Calculated properties

- Ga2NAs (space group #156), under uniaxial strain of +2% in the [11-20] direction: DFT (PBE) cell volume per atom 17.6 Å³/atom
- ordered Cd0.8Hg0.2Te (space group #160), +1.6% biaxial strain parallel to (0001): DFT (PBEsol) cell volume per atom 34.9 Å³/atom
- palladium nickel silicide (PdNi7Si8) (space group #8), -3% biaxial strain parallel to (001): r2SCAN meta-GGA cell volume per atom 11.9 Å³/atom
- lithium iron fluoride (LiFeF3) (space group #198): DFT (PBEsol) cell volume per atom 10.7 Å³/atom
- Ga6Al2TeSe7 (space group P3m1), at 2 GPa: PBE+D3(BJ) cell volume per atom 23.9 Å³/atom
- BaSnCO (space group #156), pressure: 1 GPa: SevenNet-0 (machine-learned potential) cell volume per atom 20.1 Å³/atom
- hexagonal La2O2S (space group #164): PBE+D3(BJ) cell volume per atom 19.6 Å³/atom [observed: volume 19.70 Å³/atom (diffraction)]
- SbBN2 (space group #187): DFT-LDA cell volume per atom 11.6 Å³/atom
- lanthanum iron germanide (LaFe9Ge4) (space group #140): DFT (PBE) cell volume per atom 14.0 Å³/atom
- CoNi2Sn6 intermetallic (space group #139): DFT-LDA cell volume per atom 19.2 Å³/atom
- ordered In0.75Ga0.25Te0.5Se0.5 (space group #156), under uniaxial strain of -1% in the [1-100] direction: r2SCAN+D3(BJ) cell volume per atom 31.2 Å³/atom
- cobalt palladium silicide (Co3PdSi4) (space group #146): DFT (PBE) cell volume per atom 11.7 Å³/atom
- MgSeO4 (space group #63), +1.5% biaxial strain parallel to (001): DFT (PBE) cell volume per atom 13.0 Å³/atom
- BaSnO2S (space group P4/mmm): CHGNet 0.3.0 (machine-learned potential) cell volume per atom 18.6 Å³/atom
- WMoO6 (space group Cmcm), Cmcm order with 67% unlike pairs: DFT (PBE) cell volume per atom 14.4 Å³/atom
- CoCu intermetallic (space group #194), +1.5% biaxial strain parallel to (0001): MEAM (force field) cell volume per atom 11.8 Å³/atom
- InGaO3 (space group R3c), +1% biaxial strain in the (10-10) plane: DFT (PBEsol) cell volume per atom 11.2 Å³/atom [observed: unstrained InGaO3 (P63/mmc): volume 11.42 Å³/atom (diffraction)]
- willemite-II Si3N4 (space group #220): DFT (PBEsol) cell volume per atom 9.6 Å³/atom [observed: Si3N4 (P63/m): volume 10.39 Å³/atom (200 K, diffraction)]
- Ru7Ni intermetallic (space group #123): PET-OMat-S (machine-learned potential) cell volume per atom 13.9 Å³/atom
- In3Al2GaP3As3 (space group #8), under uniaxial strain of -3% in the [001] direction: DFT (PBEsol) cell volume per atom 23.7 Å³/atom
- SnZnSe2 (space group P4/mmm): DFT (PBE) cell volume per atom 21.8 Å³/atom
- SnSi2CGe2 (space group #156): PET-OMat-S (machine-learned potential) cell volume per atom 20.0 Å³/atom
- ordered Hf0.5Zr1.5CN (space group #8), -4.5% biaxial strain parallel to (001): PET-OMAD-S (machine-learned potential) cell volume per atom 11.4 Å³/atom
- tin sulfide (SnS) (space group #194): rVV10 cell volume per atom 26.0 Å³/atom [observed: SnS (Pnma): volume 24.19 Å³/atom (diffraction)]
- yttrium scandium indium nitride (YSc2InN4) (space group #119), +1% biaxial strain parallel to (001): DFT-LDA cell volume per atom 12.3 Å³/atom
- wurtzite HgS (space group #186): r2SCAN meta-GGA (remark: doubtful) cell volume per atom 26.2 Å³/atom [observed: HgS (F-43m): volume 25.05 Å³/atom (diffraction)]
- TaNb4P5 (space group P-6m2): PET-OMat-S (machine-learned potential) cell volume per atom 16.2 Å³/atom
- In3As2P (space group #156): DFT-LDA cell volume per atom 26.5 Å³/atom
- V4AlC3 MAX phase (space group P63/mmc): MACE-MPA-0 (machine-learned potential) cell volume per atom 10.4 Å³/atom
- Pt2CuAl intermetallic (space group #123), +1% biaxial strain parallel to (100): DFT (PBE) cell volume per atom 14.2 Å³/atom
- fluorite-type PtSn2: revPBE cell volume per atom 23.7 Å³/atom [observed: volume 22.25 Å³/atom (diffraction)]
- V5B2Si T2 phase, -0.8% biaxial strain parallel to (100): r2SCAN meta-GGA cell volume per atom 11.0 Å³/atom [observed: unstrained V5B2Si (I4/mcm): volume 11.38 Å³/atom (diffraction)]